Crystal & Space group & Case & Functional & Remark & Result & measured \\
\hline
Y4ScP5 & I4/m & neutral interstitial P (P(i)), 30-site supercell & r2SCAN meta-GGA & - & maximum displacement of a host atom from its unrelaxed position 0.647 Å & - \\
ordered Ba0.5Sr0.5Te & R3m & (11-20) surface, d_slab = 7.0 Å & HSE06 hybrid DFT & - & CBM depth below vacuum 2.1 eV & - \\
InGa2AlO6 & C2/c & (001) surface, d_slab = 7.8 Å & HSE06 hybrid DFT & - & average distance from each atom to its closest neighbor 1.866 Å; extent of the slab's atomic coordinates along the surface normal 6.894 Å; smallest interatomic separation 1.737 Å & - \\
Ti3Co2Ga3 & P-62m & (10-10) surface, d_slab = 22.8 Å & r2SCAN+rVV10 & - & workfunction 4.2 eV & - \\
Sc6PtTe2 & P-62m & (10-10) surface, d_slab = 20.1 Å & HSE12 & - & workfunction 3.3 eV & - \\
Pt5S4Se6 & P-3m1 & neutral Pt vacancy (site 3 of 3), 60-atom cell & rev-vdW-DF2 & - & calculated energy of the lowest unoccupied state relative to the highest occupied state 0.000 eV & - \\
Zr2Nb2Fe4As3P & Pm & - & PET-OMat-S (machine-learned potential) & - & mean atomic volume 14 A^3/atom & - \\
Ba2YAg3Bi4 & P-4m2 & neutral H interstitial (H(i)), supercell size: 30 atoms, reference: pure elements & r2SCAN meta-GGA & - & energy of formation -0.6 eV & - \\
Cs2RbScF6 & - & (110) surface slab, thickness ≈ 13 Å, indices referred to the ordered cell, Br substituted for the outermost F & HISS+SOC & - & calculated lowest direct bandgap 3.673 eV & - \\
La2PtGe3 & Pmm2 & Ba substitutional on La (Ba(La)) (next to 10 Ge and 2 Pt), on 1 of 8 sublattice sites & r2SCAN-L & doubtful: it includes the strain energy of another functional's geometry & energy of substitution 0.9 eV & - \\
TaNi6In & P4/mmm & Co substitutional on Ni (Co(Ni)) (next to 2 In, 8 Ni and 2 Ta), on 1 of 24 sublattice sites & r2SCAN meta-GGA & - & unit cell dimension a 3.668 Å; cell length c 7.287 Å; mean distance between the dopant and its 12 nearest neighbours 2.584 Å; atomic volume change ΔΩ/Ω0 -0.080 % & - \\
AsSe2 & C2/m & - & r2SCAN+D3(BJ) & - & electron band mass 0.25 m_0 & - \\
Ca6PtO8 & Fm-3m & N substituting for O (6-fold site), 1 in 32 & DFT (PBEsol) & - & calculated largest eigenvalue gap in the neighborhood of the Fermi level 1.745 eV; calculated energy of the lowest unoccupied state relative to the highest occupied state 0.000 eV & - \\
4Hb-TaS2 & P63/mmc & Nb substituting for Ta (site 1 of 2), 1 in 12 & r2SCAN meta-GGA & - & DOS within ~0.4 eV of EF 0.514 states/eV per atom & - \\
YPo & Fm-3m & (10-10) surface, d_slab = 6.3 Å & HSE06 hybrid DFT & doubtful: it includes the strain energy of another functional's geometry & γ_surf 0.6 J/m2 & - \\
Pd4AuCu & P4/mmm & (110) surface, d_slab = 11.7 Å & HSE06 hybrid DFT & - & DOS within ~0.2 eV of EF 0.566 states/eV per atom & - \\
KBa4Bi3O & I4/mcm & - & r2SCAN meta-GGA & - & unit cell dimension a 9.056 Å; cell length c 16.86 Å & a = 8.967, c = 16.664 Å (293 K, diffraction) \\
WCo & P63/mmc & (10-10) surface, d_slab = 4.1 Å & HSE06 hybrid DFT & doubtful: it includes the strain energy of another functional's geometry & γ_surf 3.5 J/m2 & - \\
BaCuGa2 & Cmcm & (001) surface, d_slab = 10.6 Å & r2SCAN+D3(BJ)-ATM & - & γ_surf 1.0 J/m2 & - \\
LaPd4Sn6 & - & (001) surface slab, approximately 10 Å thick, indexed in the unit cell of the ordered structure & HSE06 hybrid DFT & - & calculated electronic band gap 0.0 eV & - \\
Ba6Se5 & C2/m & - & DFT (PBEsol) & - & calculated electronic band gap 0.0 eV & - \\
BaPtGa & P213 & (001) surface, d_slab = 6.8 Å & r2SCAN meta-GGA & - & workfunction 2.8 eV & - \\
GeSe & Imm2 & (010) surface, 15.8 Å film & r2SCAN+rVV10 & - & calculated lowest direct bandgap 1.250 eV & bulk GeSe (Pnma): smallest direct gap 1.15 eV (single crystal, room-temperature absorption) \\
Co2Ni3As2 & - & (010) film, about 11 Å thick (on the ordered crystal's own axes), with Mn for the outermost Co & HSE06 hybrid DFT & doubtful: the cells may be in different spin or electronic states, so their differences needn't come from the stated change & DOS within ~0.2 eV of EF 0.235 states/eV per atom & - \\